Calculated properties

* Cs3Cu3Sb2O8 in R-3m: r2SCAN meta-GGA total magnetic moment per atom 0.0 μ_B/atom
* Au$_{4}$Pt$_{10}$W in C2/m, monoclinic: r2SCAN meta-GGA total magnetic moment per atom 0.0 μ_B/atom
* BiCu$_{2}$Ni$_{4}$Mo in I-4m2, tetragonal: r2SCAN meta-GGA total magnetic moment per atom 0.0 μ_B/atom
* Cs$_{2}$Ge$_{2}$Se$_{5}$ in P-43m, cubic: r2SCAN+rVV10 total magnetic moment per atom 0.0 μ_B/atom
* Ti$_{3}$B$_{16}$O$_{6}$N$_{16}$ in P-3, trigonal: r2SCAN meta-GGA total magnetic moment per atom 0.0 μ_B/atom
* ZnIrTaMg in F-43m, cubic: r2SCAN meta-GGA total magnetic moment per atom 0.0 μ_B/atom
* AgBi16Zr15O56 in P1: r2SCAN meta-GGA (remark: the magnetic order is undecided) total magnetic moment per atom 0.0 μ_B/atom
* LiCu2SbS4 in I-42m: HSE06 hybrid DFT total magnetic moment per atom 0.0 μ_B/atom
* HfZnN$_{2}$ in Pna2$_{1}$, orthorhombic: r2SCAN meta-GGA total magnetic moment per atom 0.0 μ_B/atom
* CoCaSi$_{2}$ in Pbcm, orthorhombic: r2SCAN meta-GGA total magnetic moment per atom 0.0 μ_B/atom
* Sr3Bi3Ge3(OH)2Se9F in C2/m: r2SCAN+rVV10 total magnetic moment per atom 0.0 μ_B/atom
* Mn$_{2}$MgLiTe$_{4}$ in I-4, tetragonal: r2SCAN meta-GGA total magnetic moment per atom 1.1 μ_B/atom
* V$_{8}$Hf$_{3}$CuO$_{24}$ in P-1, triclinic: HSE06 hybrid DFT (remark: the magnetic order is undecided) total magnetic moment per atom 0.1 μ_B/atom
* FeCoAl2 in I4/mmm: r2SCAN meta-GGA total magnetic moment per atom 0.0 μ_B/atom
* P$_{3}$O$_{6}$N in P-62c, hexagonal: r2SCAN meta-GGA total magnetic moment per atom 0.0 μ_B/atom
* Cd$_{2}$MgSe$_{3}$ in Imm2, orthorhombic: r2SCAN+rVV10 total magnetic moment per atom 0.0 μ_B/atom
* CoMn$_{2}$Ge in Imm2, orthorhombic: r2SCAN meta-GGA total magnetic moment per atom 0.0 μ_B/atom [experiment: CoMn2Ge (F-43m): saturation moment per atom = 0.7475 μB (polycrystal, 5 K, SQUID)]
* Mg$_{5}$Si$_{3}$ in P6$_{3}$/m, hexagonal: DFT (PBEsol) total magnetic moment per atom 0.0 μ_B/atom
* Cd6Te5S in P31m: r2SCAN+rVV10 total magnetic moment per atom 0.0 μ_B/atom
* NaSbTe$_{3}$O$_{12}$·H$_{2}$O in P1, triclinic: r2SCAN meta-GGA total magnetic moment per atom 0.0 μ_B/atom
* Cu$_{3}$Co$_{8}$V$_{5}$Ti$_{3}$Si$_{8}$ in Pmm2, orthorhombic: r2SCAN meta-GGA total magnetic moment per atom 0.0 μ_B/atom
* RhGeP in P2$_{1}$/c, monoclinic: r2SCAN meta-GGA total magnetic moment per atom 0.0 μ_B/atom
* Ta2NbAl3B12 in P6/mmm: r2SCAN meta-GGA total magnetic moment per atom 0.0 μ_B/atom
* Sc2S3 in P-1: DFT (PBEsol) total magnetic moment per atom 0.0 μ_B/atom